Simulation summary

| formula | space group | case | functional | remark | result | measured |
|---|---|---|---|---|---|---|
| Al4 Ga4 Se7 Te1 | No. 156 | - | r2SCAN+D3(BJ) | - | lowest zone-center optical phonon frequency (negative if imaginary) 12.91 cm^-1 | - |
| Ag1 K1 O2 | No. 15 | (001) in-plane biaxial strain of +1.5% | DD-r2SCANH | - | calculated direct band gap 4.351 eV | - |
| zinc-blende GaAs | F-43m | +2.25% shear strain between [110] and [001] | PBEsol | - | lowest zone-center optical phonon frequency (negative if imaginary) 260.6 cm^-1 | - |
| Al2 As4 Sr3 | No. 15 | - | r²SCAN | - | average distance d_avg from As to the 2 nearest atoms 2.496 Å | - |
| 3R beta-CuCNS | No. 160 | - | r²SCAN | - | lowest zone-center optical phonon frequency (negative if imaginary) 113.0 cm^-1 | - |
| Ge2 La1 Os2 Si4 Y1 | No. 38 | - | PBEsol | - | elastic Debye temperature θ_D 346.2 K | - |
| wurtzite CdO | P63mc | +2% uniaxial strain along [1-100] | MACE-MPA-0 (machine-learned potential) | - | energy relative to the unstrained structure 1.129 meV/atom; uniaxial stress (tension positive) 1.084 GPa | - |
| K2PdBr4 | I4/mmm | - | r²SCAN | - | ΔH_f -1.45 eV atom⁻¹ | K2PdBr4 (P4/mmm): formation enthalpy -908.8 kJ/mol |
| As2 Hg1 | No. 69 | - | sX-LDA | - | calculated energy gap 0.00 eV | - |
| HfRuIBr5 | Cm | - | r2SCAN+D3(BJ) | - | ΔH_f -1.27 eV atom⁻¹ | - |
| Cs4TlBr5 | I4 | - | LDA | - | cell volume per atom 41.9 Å^3/atom | - |
| MgY2SnO6 | R-3 | - | r2SCAN+D3(BJ) | - | lowest zone-center optical phonon frequency (negative if imaginary) 133.0 cm^-1; orientationally averaged electronic relative permittivity ε_r,∞ 3.841; mean long-wavelength refractive index 1.960; n_e − n_o -0.036 | - |
| LaZnPN | R3m | - | PBEsol | - | cell volume per atom 19.1 Å^3/atom | - |
| Ca2Cd2SiGe | Imma | - | r²SCAN | - | cell volume per atom 23.5 Å^3/atom | - |
| β-ZrSi | Cmcm | - | r²SCAN | without LO-TO splitting | highest Γ-point phonon frequency 400 cm^-1 | - |
| Si2 Ta2 Ti1 Zr1 | No. 107 | - | HSE06 | - | lowest zone-center optical phonon frequency (negative if imaginary) 134.8 cm^-1 | - |
| Ag2 Co1 Cu1 | No. 123 | - | optPBE-vdW | - | lowest zone-center optical phonon frequency (negative if imaginary) 82.37 cm^-1 | - |
| Cd1 Pb2 Sn1 Te4 | No. 99 | - | LDA | doubtful: it includes the strain energy of another functional's geometry | ΔH_f -0.26 eV atom⁻¹ | - |
| Hg1 Pb1 S3 Sn1 | No. 156 | - | r²SCAN | doubtful: it includes the strain energy of another functional's geometry | ΔH_f -0.39 eV atom⁻¹ | - |
| Co2 Ni1 Pt1 Zr8 | No. 89 | - | PBEsol | - | DOS within ~0.4 eV of E_F 1.202 states/eV per atom; G_Hill 29.23 GPa; modulus of elasticity (Hill average) 81.81 GPa; elastic tensor component C11 185.3 GPa; elastic tensor component C12 145.0 GPa; elastic tensor component C13 96.20 GPa | - |
| Ba2Sr2Zn | P4/mmm | - | PBEsol | - | ΔH_f 0.01 eV atom⁻¹ | - |
| Pt1 S1 Se3 Zr1 | No. 6 | in the TiPtSSe3 lattice | HSE12s | - | calculated energy gap 0.49 eV | - |
| I3 Rb1 V1 | No. 194 | in the CsVI3 lattice | HSE06 | - | net magnetic moment μ 0.60 μB per atom | - |
| Fe5 Pb1 | No. 164 | - | optB88-vdW | - | net magnetic moment μ 1.93 μB per atom | - |
| Ta3Nb3As3Sb2P | C2 | -0.75% biaxial strain in the (001) plane | PET-MAD-S 1.6+D3(BJ) (machine-learned potential) | - | energy relative to the unstrained structure 2.474 meV/atom; average in-plane stress (σ_xx + σ_yy)/2 (tensile > 0) -2.941 GPa | - |
| K3 Sc3 Se5 Te1 | No. 8 | - | PET-OMat-S (machine-learned potential) | - | ΔH_f -1.55 eV atom⁻¹ | - |
| Al3 As5 In2 | No. 119 | - | LDA | - | cell volume per atom 24.3 Å^3/atom | - |
| Ba4 O12 Pb1 Zr3 | No. 229 | - | evGW0@PBEsol | - | calculated energy gap 3.63 eV | - |
| Cd2 Hg1 S2 Te1 | No. 44 | +3% biaxial strain in (010), no Poisson relaxation | MVS | - | calculated energy gap 1.26 eV | - |
| cubic SnO2 | No. 205 | uniaxial [111] strain of -0.5% | N12 | - | cell volume per atom 11.0 Å^3/atom | unstrained SnO2 (P42/mnm): volume 11.92 Å³/atom (diffraction) |
| BaRhCoP2 | I-4m2 | - | PET-OMat-S (machine-learned potential) | - | incompressibility 73 GPa | - |
| Ge2 Si2 Ti1 V1 | No. 22 | - | PET-MAD-S 1.6 (machine-learned potential) | - | cell volume per atom 14.1 Å^3/atom | - |